Computed values

formula	symmetry	case	functional	remark	result	lab value
indium orthovanadate-V	-	As incorporated on the O sublattice (2-fold site), 1 in 16	PBEsol	-	energy of substitution 4.28 eV	-
GdNbO4	C2/c	Te substituting for Nb, 1 in 4	PBEsol	-	lattice parameter a 7.049 Å; length of lattice vector b 11.04 Å; lattice constant c 5.112 Å; average bond length at the dopant site (4 nearest neighbors) 1.968 Å; relative change in volume per atom 1.358 %	-
IrAl$_3$	P4$_2$/mnm	(100)-oriented surface, 16.3 Å film	r²SCAN+D3(BJ)	-	work function Φ 4.56 eV	-
Hf$_4$AuZnC$_2$	P$\bar{6}$m2	-	OFR2	-	density of states N(E) averaged over approximately E$_F$ ± 0.4 eV 0.588 states/eV per atom	-
lithium titanium pyrophosphate	P2$_1$	Si incorporated on the P sublattice (site 2 of 2), 1 in 8	HSE06	-	calculated largest energy gap near the Fermi level 2.665 eV; calculated energy gap between occupied and unoccupied states 0.379 eV; total magnetic moment per cell 3 μB; largest on-site spin moment 0.764 μB	-
zincblende mercury(II) selenide	F$\bar{4}$3m	-	HISS+SOC	-	calculated energy gap between occupied and unoccupied states 0.000 eV	-
Zr$_6$PdSe$_2$	-	(10$\bar{1}$0) thin film, about 13 Å thick (on the ordered crystal's own axes)	r2SCAN	-	density of states N(E) averaged over approximately E$_F$ ± 0.2 eV 0.905 states/eV per atom	-
Ga$_8$TeSe$_6$S	P3m1	neutral vacancy on the Se sublattice (site 5 of 6), 48-atom cell, from the pure elements	rVV10	-	defect formation enthalpy ΔH$_f$ 2.64 eV	-
Ba$_6$Ga$_5$N	R$\bar{3}$c	Cd incorporated on the Ga sublattice (4-fold site), 1 in 10	r²SCAN+SOC	doubtful: it includes the strain energy of another functional's geometry	energy of substitution 0.62 eV	-
K$_2$V$_2$HF$_3$Cl$_4$	Fmmm	-	N12	doubtful: it includes the strain energy of another functional's geometry	mixing enthalpy with respect to P4/mmm KVF$_2$Cl$_2$ and P4/mmm KVH$_2$Cl$_2$ -1.298 meV per atom	-
Ti$_3$Ga$_2$N	P4$_1$32	(001)-oriented surface, 5.1 Å film	PBEsol	-	work function Φ 3.71 eV	-
AgBi2O3F	P21/m	-	PBEsol	-	ΔE$_f$ -1.21 eV per atom	-
Ti$_2$RuRh	Fm$\bar{3}$m	-	PBEsol	-	density of states N(E) averaged over approximately E$_F$ ± 0.4 eV 0.940 states/eV per atom	-
Mo$_2$Ru$_3$Ni	P$\bar{6}$m2	(11$\bar{2}$0)-oriented surface, 6.8 Å film	LDA	-	calculated energy gap 0.00 eV	-
Sn$_4$GeS$_4$Se	Cm	neutral vacancy on the Sn sublattice (site 1 of 4), 30-atom cell, from the pure elements	PBEsol	-	defect formation enthalpy ΔH$_f$ 0.67 eV	-
HfRhSi	Pnma	-	vdW-DF-cx	-	ΔE$_f$ -1.09 eV per atom	-
Ta$_4$Cr$_2$C$_3$	P3m1	neutral native Cr interstitial, 36-atom cell, from the pure elements	PET-OMat-S (machine-learned potential)	-	defect formation enthalpy ΔH$_f$ 3.53 eV	-
SnHfNb2S8	P2/m	neutral Sn-on-S antisite (next to 1 Nb and 2 Sn), 24-atom cell	r²SCAN+D3(BJ)	-	average outward displacement of the defect's nearest neighbors 0.029 Å; largest displacement magnitude among host-lattice atoms 0.399 Å	-
CaScNi$_2$Al$_4$	Amm2	-	LDA	-	density of states N(E) averaged over approximately E$_F$ ± 0.4 eV 0.505 states/eV per atom	-
TaPd$_2$	Immm	(100)-oriented surface, 4.3 Å film	HISS+SOC	doubtful: it includes the strain energy of another functional's geometry	surface energy 2.35 J m⁻²	-
YIrAsO	P4/nmm	neutral interstitial N, 32-atom cell, from the pure elements	PBEsol	-	defect formation enthalpy ΔH$_f$ 1.46 eV	-
AgCl6InLi2	R3, rhombohedral	Hg at the In position, substitution level 1/4	PBEsol	-	energy of substitution 2.72 eV	-
CaYS$_2$	P4/mmm	-	HSE06	-	calculated energy gap 0.00 eV	-
antifluorite Mg2Ge	Fm-3m	-	HSE06	-	calculated largest energy gap near the Fermi level 0.524 eV; calculated energy gap between occupied and unoccupied states 0.524 eV	band gap 0.54 eV (polycrystal)